InCuGeS4 in I-4, no. 82 / PET-OMAD-S+D3(BJ) (machine-learned potential) / average volume per atom: 20.7 A^3/atom
PtNiMg4S8 in C2/m, no. 12, uniaxial [100] strain of -0.8% / r²SCAN / average volume per atom: 19.3 A^3/atom
AlGa4B3As8 in Pmm2, no. 25 / r²SCAN / mass per unit volume: 5.070 g/cm^3 / mean nearest-neighbour distance: 2.268 Å / a-axis length: 3.754 Å / b: 7.535 Å / lattice parameter c: 10.86 Å / average As-site bond length (first coordination sphere): 2.311 Å
2H delafossite cuprous chromite, parallel spin configuration / WC / maximum site-projected spin moment: 2.666 μB [measured: CuCrO2 (R-3m): ordered moment 2.8 μB (for Cr, give or take 0.2, the largest moment of an elliptical helix, at 5 K, by neutron diffraction, on a single crystal)]
FeCuSr2O3Se in P4/nmm, no. 129 / HSE / net spin moment: 0.62 Bohr magnetons per atom
MoN (molybdenum mononitride) in P6_3/mmc, no. 194, (11-20) plane strained biaxially by -0.5% / r²SCAN / strain along the (11-20) plane normal: 0.349 %
GaBiO3 in P4mm, no. 99 / rev-vdW-DF2 / direction-averaged hole mass mh (harmonic mean): 0.729 m0
Pb3STe2 in P3m1, no. 156 / GGA-PBEsol / formation energy from the elements: -0.26 eV per atom
TlKMg2Cs2Te4 in Cm, no. 8, sheared by +1.5% between the [100] and [010] axes / r²SCAN (remark: doubtful) / direction-averaged hole mass mh (harmonic mean): 0.753 m0
Sr3V2O8 (strontium orthovanadate) in C2, no. 5, (001) plane strained biaxially by -1.6% / GGA-PBEsol (remark: doubtful) / direction-averaged hole mass mh (harmonic mean): 1.886 m0
Al3GaMn4 in Pmmm, no. 47, FM ordering / GGA-PBEsol / formation energy from the elements: -0.23 eV per atom
SnNi6Sr2 in C2/m, no. 12, uniaxial [100] strain of -0.5% / GGA-PBEsol / average volume per atom: 16.2 A^3/atom
Nb2SSeTe2 in P3m1, no. 156, P3m1-type order, 20% pairs of dissimilar atoms / r²SCAN (remark: doubtful: it includes the strain energy of another functional's geometry) / energy relative to the P3m1 ordering with 0% unlike pairs: -0.606 meV atom⁻¹
KCs2AsF6 in Fm-3m, no. 225 / r²SCAN / bulk modulus B0: 38 GPa
In4Y2O9 in Cm, no. 8 / HSE / theoretical Eg: 3.05 eV
LiLuO2 in I41/amd, -0.75% biaxial strain in the (110) plane / GGA-PBEsol / electron effective mass m*: 0.42 m0
Co2Fe3Ni2 in R3m / SevenNet-l3i5 (machine-learned potential) / arithmetic mean of the Voigt and Reuss shear moduli: 99.20 GPa / isotropic Young's modulus in the Voigt–Reuss–Hill (VRH) scheme: 265.1 GPa / single-crystal elastic constant C11: 443.4 GPa / single-crystal elastic constant C12: 192.3 GPa / single-crystal elastic constant C13: 150.1 GPa / single-crystal elastic constant C33: 557.0 GPa
MgPt5Sn in P4/mmm / r²SCAN / a-axis length: 3.923 Å / lattice parameter c: 7.743 Å / mass per unit volume: 15.59 g/cm^3 / mean nearest-neighbour distance: 2.740 Å
Al6MnLa in P4/mmm, no. 123 / MACE-MPA-0 (machine-learned potential) / single-crystal elastic constant C44: 38.29 GPa / ν_VRH: 0.280 / polycrystalline longitudinal sound velocity: 5.864 km/s / polycrystalline shear wave velocity: 3.243 km/s / Debye temperature derived from elastic moduli: 400.0 K
Ga2Ag3 in C2/m, no. 12 / MACE-MPA-0 (machine-learned potential) / lowest zone-center optical phonon frequency (negative if imaginary): -50.76 cm⁻¹
Cu4In3Bi in Pmm2 / r²SCAN / a-axis length: 4.199 Å / b: 5.031 Å / lattice parameter c: 7.256 Å / mass per unit volume: 8.749 g/cm^3 / mean nearest-neighbour distance: 2.600 Å
Al3Pt2 in P-3m1, no. 164, uniaxial [0001] strain of +1.2% / GGA-PBEsol (remark: without LO-TO splitting) / ω_max(Γ): 345 cm⁻¹
Ni2Pt3Fe in P-1, no. 2, atomic ordering with C2/m symmetry / HSE / theoretical Eg: 0.00 eV
Ga6TeSe2S3 in P3m1, no. 156 / r2SCAN+D3(BJ) / average volume per atom: 23.9 A^3/atom